First-principles data

Br5 Cl1 Tl6 (#12) by DFT-r2SCAN → volume 31.3 Å³/atom
Bi1 Ge1 Sb3 Se7 (#156) by rev-vdW-DF2 → formation energy -0.29 eV/atom
hcp tin (#194) by DFT-PBEsol → volume 26.1 Å³/atom; vs experiment: Sn (I41/amd): volume 27.06 Å³/atom (298 K, diffraction)
Al6 Co1 Ni3 Rh2 (#25) by AM05 → net magnetic moment 0.03 μB/atom
Al1 La2 Lu1 O6 (#12), uniaxial strain ∥ [010]: -3.6% by PET-OMat-S (machine-learned potential) → volume 12.7 Å³/atom
WSi2 (P6/mmm) by MACE-MPA-0 (machine-learned potential) → volume 13.8 Å³/atom; vs experiment: WSi2 (I4/mmm): volume 13.48 Å³/atom (diffraction)
Hf1 O7 Sr3 Ti1 (#107), +2.4% biaxial strain in (001), no Poisson relaxation by DFT-PBEsol → energy relative to the unstrained cell 16.06 meV/atom, mean in-plane stress, positive in tension 7.558 GPa
Al4 As3 N1 (#25) by GFN1-xTB (tight binding) → shear modulus (Hill average) 30.29 GPa, Young's modulus (Hill average) 79.32 GPa, Poisson's ratio (Hill average) 0.309, Vickers hardness (empirical estimate) 4.574 GPa, longitudinal speed of sound in a polycrystal 5.330 km/s, transverse speed of sound in a polycrystal 2.801 km/s
As1 S3 Tl3 (#160), +2% biaxial strain in (11-20), no Poisson relaxation by DFT (LDA) → mean electron effective mass 0.34 m_e
2H-zinc sulfide, uniaxial strain ∥ [1-100]: +1.5% by DFT-PBE → static dielectric constant 9.3; vs experiment: unstrained ZnS (sphalerite, F-43m): static permittivity 8.37 (298 K, at 10 kHz)
Ge5Si7 (Pmm2) by DFT-r2SCAN → hole mass (harmonic mean over directions) 0.170 m_e
CuNi (P-6m2), at 5 GPa by DFT-PBE → volume 11.1 Å³/atom
Cs3BiSbI9 (P3m1) by DFT-PBE → formation energy -1.07 eV/atom
Al3 As2 Sb1 (#119) by DFT (LDA) (remark: without LO-TO splitting) → highest zone-center phonon frequency 375 cm-1
Ca1 Cu5 (#191) by DFT-PBEsol → density of states within about 0.2 eV of the Fermi level 0.436 states/eV per atom
ordered SrZr₀.₅Ti₀.₅O₃ (#127) by RPBE+U (remark: doubtful: it includes the strain energy of another functional's geometry) → energy relative to the I4/m order 4.710 meV/atom